Computed values

N (nitrogen) (R-3c, rhombohedral), under 1 GPa by r2SCAN+D3(BJ) (remark: doubtful: the pseudopotential, basis or grid may have caused an error) => atomic volume 16.8 Å3/atom
Al3B4N7 (R3m, rhombohedral), -0.5% axial strain in the [11-20] direction by GGA-PBEsol => atomic volume 7.8 Å3/atom
MoAu7 (P-6m2, hexagonal) by PET-OMat-S (machine-learned potential) => atomic volume 17.8 Å3/atom
Li2HgGeS2Se2 (Fmm2, orthorhombic), (001) in-plane biaxial strain of +1% by CHGNet 0.3.0 (machine-learned potential) => atomic volume 24.3 Å3/atom
Al5BN5P (Cm, monoclinic) by PET-MAD-S 1.6 (machine-learned potential) => atomic volume 10.8 Å3/atom
BeAl2P2 (P6_3/mmc, hexagonal) by r2SCAN+D3(BJ) => atomic volume 16.7 Å3/atom
SnSi5Ge6 (C222) by PET-OMat-S (machine-learned potential) => atomic volume 23.1 Å3/atom
TaSe2 (Fmm2), -1% biaxial strain in the (010) plane by rVV10 => atomic volume 22.7 Å3/atom [observed: unstrained TaSe2 (P63/mmc): volume = 21.75 Å³/atom (diffraction)]
MnFe6 (C2/m), +3% uniaxial strain along [010] by GGA-PBEsol (remark: not the ground state; doubtful) => atomic volume 10.3 Å3/atom
Zr2Ti3Ge4 (P21/c), at 8 GPa by r²SCAN => atomic volume 16.2 Å3/atom
Pd4AgGa (Cmmm) by r2SCAN+rVV10 => atomic volume 14.9 Å3/atom
ZrCo6Ge4Si2 (P-6m2, hexagonal), (0001) in-plane biaxial strain of +3% by GGA-PBEsol => atomic volume 13.0 Å3/atom
U3O8 (Cmmm), +1.5% biaxial strain in the (010) plane by HSE => atomic volume 15.4 Å3/atom [observed: unstrained U3O8 (C222): volume = 15.08 Å³/atom (diffraction)]
ThSi2-type yttrium disilicide (I4_1/amd, tetragonal) by GGA-PBEsol => atomic volume 18.7 Å3/atom [observed: YSi2 (P6/mmm): volume = 17.71 Å³/atom (diffraction)]
MnPd4Ag (P-1, triclinic) by MACE-MPA-0 (machine-learned potential) => atomic volume 15.8 Å3/atom
Pd3Te2 (Cmcm, orthorhombic) by r²SCAN => atomic volume 19.8 Å3/atom
IF5 (iodine pentafluoride) (Cmc2_1, orthorhombic), under 1 GPa by PET-OMAD-S+D3(BJ) (machine-learned potential) => atomic volume 15.5 Å3/atom [observed: IF5 (C2/c) at ambient pressure: volume = 15.91 Å³/atom (diffraction)]
Ir4SiGe (Pmn2_1, orthorhombic) by GGA-PBEsol => atomic volume 13.7 Å3/atom
HfPd4Zn (F-43m, cubic) by PET-OMat-S (machine-learned potential) => atomic volume 16.7 Å3/atom
Mn2Co3Ge (P-3m1, trigonal), under 6 GPa by MS-PBEl => atomic volume 11.1 Å3/atom
C2H6S2 (P2_12_12_1, orthorhombic) by r2SCAN+D3(BJ) => atomic volume 11.2 Å3/atom
Ba4BiO6 (R-3c, rhombohedral), (10-10) in-plane biaxial strain of -1.2% by MACE-MPA-0 (machine-learned potential) => atomic volume 19.6 Å3/atom
C5H5ClIN (P21/m), -1.5% uniaxial strain along [001] by r2SCAN+D3(BJ) => atomic volume 13.9 Å3/atom [observed: unstrained C5H5ClIN (P21/m): volume = 14.63 Å³/atom (295 K, diffraction)]
MgZnSSe (P6_3mc, hexagonal) by vdW-DF-C09 => atomic volume 23.1 Å3/atom